{"formula": "HgZnGa2As2Se2", "sg": "Pm", "xc": "r2SCAN+rVV10", "net magnetization [μ_B/atom]": 0.00}
{"formula": "Ag3NbSe4", "sg": "P-43m", "case": "V_Ag^× defect, Ag-rich regime", "xc": "r2SCAN+rVV10", "formation energy E_f [eV]": 0.89}
{"formula": "Li2ZnSiC2", "sg": "I-42d", "xc": "r²SCAN", "hydrogenic donor ionization energy ED [meV]": 24.3, "donor Bohr radius [Å]": 21.1, "static permittivity εs in the screened Coulomb potential of a point charge": 13.9}
{"formula": "CaPt", "sg": "P6_3/mmc", "xc": "r²SCAN", "G [GPa]": 31, "modulus of elasticity [GPa]": 81}
{"formula": "Sm4Be2Al2O11(100) slab", "sg": "C2", "xc": "r²SCAN", "γ_surf [J m⁻²]": 1.32}
{"formula": "HfTaO3N", "sg": "P2_1", "xc": "HSE", "calculated energy band gap [eV]": 4.19, "experimental value": "Ta0.5Hf0.5N0.5O1.5 (alloy, P21/c): band gap 2.27 eV (diffuse reflectance)"}
{"formula": "AgNiVO4", "sg": "P4_122", "xc": "r2SCAN+rVV10", "G [GPa]": 47, "modulus of elasticity [GPa]": 128}
{"formula": "Cu2CdSnSe3S", "sg": "Cm", "xc": "r2SCAN+rVV10", "formation energy from the elements [eV per atom]": -0.46}
{"formula": "Nb4Mo10P7S14", "sg": "P6_3", "xc": "r2SCAN+rVV10", "crystallographic density Dx [g/cm³]": 5.54, "E_hull (compound itself excluded from the hull) [meV atom⁻¹]": 30, "cohesion energy [eV per atom]": 5.39, "DOS(EF) [per eV per atom]": 0.22}
{"formula": "lithium titanium pyrophosphate (LiTiP2O7)", "sg": "P2_1", "xc": "r2SCAN+U", "remark": "the magnetic order is undecided", "net magnetization [μ_B/atom]": 0.09}
{"formula": "BaSi3O7", "sg": "P2_1/c", "case": "H_i defect", "xc": "the study of a defect (r2SCAN, against HSE06's band edges)", "defect formation energy at mid-gap under the most favorable growth conditions [eV]": 0.75}
{"formula": "CoNi5Al2", "sg": "I4/mmm", "xc": "r²SCAN", "incompressibility [GPa]": 196}
{"formula": "Cs3B11CH2", "sg": "I4mm", "xc": "r2SCAN+rVV10", "incompressibility [GPa]": 60}
{"formula": "Mg4SnAs4", "sg": "P-43m", "xc": "r2SCAN+rVV10", "G [GPa]": 24, "modulus of elasticity [GPa]": 63}
{"formula": "Ta2O5", "sg": "I4/mmm", "case": "(110) surface", "xc": "r²SCAN", "γ_surf [J m⁻²]": 0.55}
{"formula": "TiMo6S14Br12", "sg": "R-3m", "xc": "r2SCAN+D4", "formation energy from the elements [eV per atom]": -0.79}
{"formula": "Mg2Ni3Pt", "sg": "Cmcm", "xc": "r²SCAN", "volume per atom [A^3/atom]": 13.9}
{"formula": "TaSn2", "sg": "Fddd", "xc": "GGA-PBEsol", "G [GPa]": 56, "modulus of elasticity [GPa]": 144}
{"formula": "FeCuGa2(110) slab", "sg": "Fm-3m", "case": "slab: large", "xc": "RPBE", "adsorption energy of atomic hydrogen at the GGA-RPBE level [eV]": 0.13, "adsorption energy of atomic sulfur at the GGA-RPBE level [eV]": -0.94, "RPBE adsorption energy difference E_ads(H) − E_ads(S) [eV]": 1.07}
{"formula": "indium monoselenide (InSe)", "sg": "P3m1", "xc": "r2SCAN+rVV10", "volume per atom [A^3/atom]": 30.6}
{"formula": "SrAu2F8", "sg": "P2/c", "xc": "r2SCAN+rVV10", "G [GPa]": 13, "modulus of elasticity [GPa]": 34}
{"formula": "NiW4Mo3S14", "sg": "R3", "xc": "r2SCAN+rVV10", "net magnetization [μ_B/atom]": 0.00}
{"formula": "Y2ReIr3(20-25) slab", "sg": "R-3m", "xc": "r²SCAN", "work function [eV]": 3.38}
{"formula": "SrTa4O11", "sg": "P6_322", "case": "spin polarization neglected", "xc": "r²SCAN", "volume per atom [A^3/atom]": 13.1, "experimental value": "SrTa4O11 (P6322): volume 13.05 Å³/atom (295 K, diffraction)"}